Simulation summary

Calculations on VSn₂ intermetallic (Fddd) with r2SCAN yield a volume per atom of 20.2 A^3/atom. When it is measured, the volume is 20.24 Å³/atom (diffraction).
Calculations on In₄Al₂N₅As (P3m1) with rev-vdW-DF2 yield a volume per atom of 15.8 A^3/atom.
Calculations on Hf2Zr2Se7Te (Pm) (-1.5% uniaxial strain along [100]) with MACE-MPA-0+D3(BJ) (machine-learned potential) yield a volume per atom of 24.7 A^3/atom.
Calculations on mitrofanovite Pt₃Te₄ (R3̄m) with r2SCAN+rVV10 yield a volume per atom of 23.7 A^3/atom. Experiment gives it a volume of 23.21 Å³/atom (diffraction).
With rVV10, we obtain for ordered ZrS₀.₅Se₁.₅ (Cm) (remark: doubtful: it relaxed to a cell whose proportions differ from the given one's by over 8%) a volume per atom of 21.1 A^3/atom.
With PET-OMAD-S (machine-learned potential), we obtain for MgCd2ZnTe4 (R3m) (-2.25% biaxial strain in the (0001) plane) a volume per atom of 31.5 A^3/atom.
Calculations on Pd₆Au₅Cd intermetallic (P2/m) with PBEsol yield a volume per atom of 15.8 A^3/atom.
With r2SCAN, we obtain for La₂Ga₄Si₄ON (P4/mmm) a volume per atom of 18.4 A^3/atom.